Compound & Symmetry & Case & Theory & Remark & Result & observed \\
\hline
MoRu$_{6}$Co$_{3}$ & P3m1, #156 & - & r2SCAN & - & unit-cell parameter a 2.685 Å; cell parameter along the c axis 20.92 Å; theoretical density 11.18 g/cm³; average nearest-neighbor distance 2.568 Å; minimum first-shell distance around Ru 2.558 Å; first-shell Ru bond distance (max.) 2.685 Å & - \\
La$_{4}$Ni$_{4}$Ge$_{2}$AsP & Imm2, #44 & - & PET-MAD-S 1.6 (machine-learned potential) & - & volume per atom 20.4 Å3/atom & - \\
CClP & I4mm & at 1.5 GPa & r2SCAN+D3(BJ) & - & conduction-band effective mass 0.85 m_0 & - \\
PbBi$_{2}$S$_{4}$ & R$\bar{3}$m, #166 & - & GAM & - & direction-averaged hole mass m$_{h}$ (harmonic mean) 0.699 m_0 & - \\
CaLaGaGe & Amm2 & - & HSE06 & - & aggregate shear-wave velocity V$_{S}$ 2.736 km/s; θ$_{D}$ from elastic constants 301.8 K & - \\
Ca$_{3}$Ag$_{3}$As$_{2}$Sb & P$\bar{6}$2m, #189 & - & PBEsol & - & G$_{Hill}$ 39.44 GPa; Young's modulus (Voigt–Reuss–Hill average) 98.95 GPa; C$_{11}$ 113.2 GPa; C$_{12}$ 35.43 GPa; C$_{13}$ 46.99 GPa; C$_{33}$ 121.5 GPa & - \\
TiCr2 & Fd-3m & +2.4% uniaxial strain along [111], other dimensions held & r2SCAN & doubtful: the k-mesh, or the interpolation on it, may be too coarse & N(E) within ~0.2 eV of E$_{F}$ 0.507 states/eV per atom & - \\
Cd$_{4}$ZnSTe$_{4}$ & Cm, #8 & - & r2SCAN & - & unit-cell parameter a 14.81 Å; unit-cell parameter b 4.477 Å; cell parameter along the c axis 10.93 Å; theoretical density 5.558 g/cm³; average nearest-neighbor distance 2.649 Å; lattice angle β of the conventional cell 119.3 ° & - \\
PbTi$_{2}$SnO$_{6}$ & Fm$\bar{3}$m, #225 & 8 GPa & B3PW91 & - & volume per atom 11.6 Å3/atom & - \\
MoNiB$_{2}$ & Pnma, #62 & - & SG4 & - & N(E) within ~0.4 eV of E$_{F}$ 0.286 states/eV per atom & - \\
Pb$_{2}$MoWO$_{8}$ & I$\bar{4}$, #82 & - & HSE06 & - & conduction-band effective mass 1.04 m_0 & - \\
In3Al2As2Sb3 & Cm & +2% biaxial strain in the (001) plane, other dimensions held & HSE06 & - & theoretical bandgap energy 0.61 eV & - \\
RhPd$_{4}$Zn$_{5}$ & P4/mmm, #123 & [001] axis strained uniaxially by +3% & vdW-DF2 & - & N(E) within ~0.2 eV of E$_{F}$ 0.391 states/eV per atom; energy relative to the unstrained structure 2.512 meV per atom; stress along the uniaxial loading direction (positive for tension) 1.103 GPa & - \\
V2Fe2PtNi3 & I4mm & - & r2SCAN & - & volume per atom 12.1 Å3/atom & - \\
SrZrN$_{2}$ & I$\bar{4}$2d, #122 & - & GLLB-SC & - & theoretical min. direct gap 4.430 eV & - \\
Hf3Co2Ru2Si5 & Pmm2 & - & BEEF-vdW & - & theoretical bandgap energy 0.00 eV & - \\
A15 Ta$_{3}$Au & - & [110] axis strained uniaxially by +1.2% & PBEsol & - & N(E) within ~0.2 eV of E$_{F}$ 1.456 states/eV per atom; energy relative to the unstrained structure 0.777 meV per atom; stress along the uniaxial loading direction (positive for tension) 1.572 GPa & - \\
C4H5NO3 & P212121 & at 3 GPa & HSE06+D3 & - & first-shell H bond distance (max.) 1.090 Å; volume change -13.58 % & - \\
Pb & Im$\bar{3}$m, #229 & - & r2SCAN & doubtful: the cell is unstable against strain in DFT & C$_{11}$ 27.54 GPa; C$_{12}$ 51.21 GPa; C$_{44}$ 16.18 GPa & - \\
Y$_{2}$ScInO$_{6}$ & R$\bar{3}$, #148 & - & SevenNet-l3i5+D3(BJ) (machine-learned potential) & without LO-TO splitting & highest-frequency Γ mode without LO–TO splitting 625 cm-1 & - \\
hexagonal close-packed Ni & - & - & PET-OMat-S (machine-learned potential) & - & volume per atom 10.8 Å3/atom & Ni (Fm-3m): volume = 10.94 Å³/atom (diffraction) \\
TiNiPt$_{2}$AlGa & Amm2, #38 & - & optPBE-vdW & doubtful: it includes the strain energy of another functional's geometry & energy per atom referenced to the Pmm2-ordered phase with 0% unlike pairs 5.683 meV per atom & - \\
DyPtSb & I-4m2 & - & PBEsol+SOC & - & N(E) within ~0.4 eV of E$_{F}$ 1.835 states/eV per atom; largest on-site spin moment 4.631 μB; magnitude of the largest atomic orbital magnetic moment 2.574 μB & - \\
C$_{6}$H$_{8}$N$_{2}$O$_{2}$ & P2$_{1}$/c, #14 & - & optB86b-vdW & - & direction-averaged hole mass m$_{h}$ (harmonic mean) 2.914 m_0 & - \\
Hf$_{2}$CBi & P6$_{3}$/mmc, #194 & - & SevenNet-0 (machine-learned potential) & - & formation enthalpy -0.70 eV per atom & - \\
CdMg$_{4}$S$_{2}$Se$_{3}$ & Imm2, #44 & - & PET-OMAD-S (machine-learned potential) & - & G$_{Hill}$ 13.99 GPa; Young's modulus (Voigt–Reuss–Hill average) 38.43 GPa; isotropic Poisson ratio (VRH) 0.373; longitudinal sound velocity v$_{l}$ (polycrystalline) 4.522 km/s; aggregate shear-wave velocity V$_{S}$ 2.033 km/s; θ$_{D}$ from elastic constants 233.3 K & - \\
L10 CoPt & P4/mmm, #123 & - & rSCAN & - & N(E) within ~0.2 eV of E$_{F}$ 0.760 states/eV per atom; avg. Fermi velocity v$_{F}$ 4.593 10⁵ m/s; spin polarisation in the vicinity of the Fermi level -60.44 %; largest on-site spin moment 2.158 μB & ordered moment = 1.7 μB (for Co, on a powder) \\
Hg$_{7}$O$_{3}$Cl$_{2}$ & Pbcm, #57 & (001) biaxial strain, ε = -2% & DSH+SOC & - & theoretical min. direct gap 2.253 eV & - \\
Pd7Cu & Fmmm & - & r2SCAN & - & N(E) within ~0.2 eV of E$_{F}$ 1.744 states/eV per atom; G$_{Hill}$ 42.83 GPa; Young's modulus (Voigt–Reuss–Hill average) 119.1 GPa; isotropic Poisson ratio (VRH) 0.391; longitudinal sound velocity v$_{l}$ (polycrystalline) 4.553 km/s; aggregate shear-wave velocity V$_{S}$ 1.927 km/s & - \\
Mg$_{3}$STe$_{2}$ & Imm2, #44 & - & PBEsol & - & softest optical mode frequency at q = 0 (negative if unstable) 49.95 cm-1; direction-averaged optical dielectric constant 5.272; mean long-wavelength refractive index 2.296 & - \\
Ag$_{2}$HfS$_{2}$Se & C2/m, #12 & under uniaxial strain of +2% in the [010] direction, other dimensions fixed & PBEsol & - & direction-averaged hole mass m$_{h}$ (harmonic mean) 0.598 m_0; energy relative to the unstrained structure 2.142 meV per atom; stress along the uniaxial loading direction (positive for tension) 1.666 GPa & - \\
IrAsS & Pmn21 & - & r2SCAN & - & volume per atom 17.0 Å3/atom & - \\